First-principles data

Calculations on monoclinic Ge2Sn5C in Pm with PBE yield a volume of 27.9 Å³ per atom. With GFN1-xTB (tight binding), we obtain for hexagonal BN in P-6m2 a volume of 9.3 Å³ per atom. As measured, BN (F-43m) has a volume of 5.91 Å³/atom (diffraction). Calculations on tetragonal LiMnVF6 in P4_2nm ((110) plane strained biaxially by -0.75%) with PBEsol yield a volume of 11.3 Å³ per atom. Measurements on unstrained LiMnVF6 (P42nm) find a volume of 11.72 Å³/atom (293 K, diffraction). Calculations on hexagonal SiC in P-6m2 (-1% uniaxial strain parallel to [1-100]) with r2SCAN+rVV10 yield a volume of 13.9 Å³ per atom. Experimentally, unstrained SiC (R3m) has a volume of 10.33 Å³/atom (diffraction). Calculations on cubic K2RbBiCl6 in Fm-3m (at p = 4.5 GPa) with LAK yield a volume of 32.4 Å³ per atom. With PBE, we obtain for WPdSi in Pnma (+1% biaxial strain in the (001) plane) a volume of 14.9 Å³ per atom. With PBEsol, we obtain for ω-Ti (at p = 4 GPa) a volume of 15.9 Å³ per atom. Experimentally, Ti (P63/mmc) at ambient pressure has a volume of 17.66 Å³/atom (diffraction). With r2SCAN+rVV10, we obtain for tetragonal ReNCl4 in I4 (+0.8% uniaxial strain parallel to [001]) a volume of 22.5 Å³ per atom.